[GFN1-xTB (tight binding)] Al3PAs2 (P3m1): C44 = 26.41 GPa, Poisson's ratio ν_H in the Hill approximation = 0.303, Vickers hardness predicted by an empirical model = 4.689 GPa, longitudinal wave speed c_L in a polycrystal = 5.708 km s⁻¹, transverse acoustic velocity v_T in polycrystalline form = 3.037 km s⁻¹, Debye temperature from elastic wave velocities = 363.2 K
[DFT (PBEsol)] Cs₂PdI₆ (I4/mmm), +0.5% biaxial strain in the (001) plane: mean atomic volume = 39.5 Å³/atom
[DFT (PBEsol)] Sn2Ge5Si (P3m1), +0.75% uniaxial strain along [0001]: a-axis lattice constant = 4.140 Å, cell parameter along the c axis = 13.69 Å, crystal density = 5.137 g/cm3, mean distance to the closest neighbouring atom = 2.493 Å, shortest bond length from Ge to its first coordination sphere = 2.431 Å, largest Ge–ligand distance in the first coordination shell = 2.670 Å
[DFT (LDA)] In2BAs3 (P3m1), on the lattice of Ga2BAs3: density of states within about 0.2 eV of the Fermi energy = 0.106 states/eV per atom
[GW (G0W0@PBEsol)] NaAgCl₂ (P4/mmm): computed bandgap = 2.87 eV
[DFT (LDA)] MnFePtNi (Cmmm): spin polarization near the Fermi level = -4.49 %, maximum local spin moment = 2.392 Bohr magnetons
[PET-OMAD-S (machine-learned potential)] Sn3GeSe4 (P4/mmm): mean atomic volume = 25.2 Å³/atom
[DFT (PBE)] HgZnF₄ (I4₁/amd): mean atomic volume = 12.9 Å³/atom
[rVV10] SnSO₄ (Pnma): largest O–ligand distance in the first coordination shell = 1.517 Å
[revPBE] Ba3RuTi2O9 (P4/mmm) (remark: doubtful): density of states within about 0.4 eV of the Fermi energy = 0.239 states/eV per atom, maximum local spin moment = 0.455 Bohr magnetons
[DFT (LDA)] In₂Cu (Fm3̄m), at 20 GPa, started as I4/mmm (remark: doubtful: it includes the strain energy of another functional's geometry): H − H(Fm3̄m) = -0.01 meV atom⁻¹
[MS2] Co₂CuAl (P6̄m2), on the lattice of Co2AgAl (remark: doubtful): total magnetic moment per atom = 0.87 μB per atom
[DFT (LDA)] VTiC₂ (P4/mmm): density of states within about 0.2 eV of the Fermi energy = 0.407 states/eV per atom, mean Fermi speed = 4.414 10⁵ m/s
[DFT (r2SCAN)] WMoTe₄, nanosheet: workfunction = 4.66 eV
[DFT (LDA)] SbI₃, nanosheet: harmonic average of the effective mass of holes over crystal directions = 1.092 m0
[r²SCAN+rVV10] SnTiS₃Se (P3m1), at 6 GPa: density of states within about 0.2 eV of the Fermi energy = 0.352 states/eV per atom
[r²SCAN+D4] InGaP₂ (Cm), -0.75% uniaxial strain along [100]: harmonic average of the effective mass of holes over crystal directions = 0.228 m0
[DFT (PBE)] TaTi₂VSi₄ (Pmmm), -2.4% biaxial strain in the (001) plane: density of states within about 0.2 eV of the Fermi energy = 0.562 states/eV per atom, strain energy per atom = 9.102 meV atom⁻¹, mean in-plane stress (negative in compression) = -4.096 GPa
[DFT (PBEsol)] β-Y₂Si₂O₇ (C2/m), +0.75% biaxial strain in the (100) plane: a-axis lattice constant = 6.819 Å, unit cell dimension b = 9.033 Å, cell parameter along the c axis = 4.776 Å, crystal density = 3.996 g/cm3, mean distance to the closest neighbouring atom = 1.749 Å, shortest bond length from O to its first coordination sphere = 1.636 Å [experiment: Y2Si2O7 (C2/m): a = 6.873, b = 8.97, c = 4.718 Å (298 K, on the paper's own axes); unstrained Y2Si2O7 (β, C2/m): density 4.02 g/cm³ (theoretical (X-ray) density)]
[DFT (r2SCAN)] OsSb2 (Pnnm), -1% uniaxial strain along [100]: electron effective mass = 0.70 m0
[DFT (PBE)] PbCaO2 (Pmma): crystal density = 6.908 g/cm3, mean distance to the closest neighbouring atom = 2.318 Å, a-axis lattice constant = 4.918 Å, unit cell dimension b = 4.991 Å, average distance from the Ca site to its 6 nearest neighbors = 2.567 Å
[DFT (LDA)] CoNi3Si8 (Cmmm): density of states within about 0.4 eV of the Fermi energy = 0.200 states/eV per atom
[DFT (r2SCAN)] Sc₅AlN₆ (P31m): computed minimum vertical band gap = 1.162 eV
[GFN1-xTB (tight binding)] SnGeSi₈ (R3m): VRH shear modulus G = 37.52 GPa, E_Hill = 97.01 GPa, C11 = 131.1 GPa, C12 = 52.24 GPa, C13 = 46.06 GPa, C33 = 152.5 GPa
[PET-OMat-S (machine-learned potential)] CrFeCoCu (F-43m): lowest zone-center optical phonon frequency (negative if imaginary) = 156.5 cm-1
[DFT (PBE)] ZnSn₅O₆ (Cm): average distance from the Zn site to its 4 nearest neighbors = 2.020 Å
[DFT (PBE)] PtNi₄ (C2/m), spins ferromagnetic: total magnetic moment per atom = 0.59 μB per atom
[DFT (r2SCAN)] W₂Ti₂Si₃Ge (Pm): density of states within about 0.2 eV of the Fermi energy = 0.419 states/eV per atom
[r²SCAN+rVV10] cubic HfO₂ (Fm3̄m): C44 = 76.41 GPa, Poisson's ratio ν_H in the Hill approximation = 0.306, longitudinal wave speed c_L in a polycrystal = 6.392 km s⁻¹, transverse acoustic velocity v_T in polycrystalline form = 3.378 km s⁻¹, Debye temperature from elastic wave velocities = 512.3 K [experiment: HfO2 (P21/c): Debye temperature 484 K (polycrystal, from elastic constants, from sonic-resonance elastic moduli); HfO2 (phase not stated): Poisson's ratio 0.25 (bulk value)]
[DFT (PBE)] Co₃NiSi₈ (Pm3̄m): formation enthalpy = -0.45 eV atom⁻¹
[EAM (force field)] Fe₁₄CoNi (Cmmm), -1.5% biaxial strain in the (001) plane: mean atomic volume = 11.4 Å³/atom
[DFT (PBEsol)] Mn₂Fe₅Pt (Amm2), on the lattice of Mn2Fe5Ni: total magnetic moment per atom = 1.66 μB per atom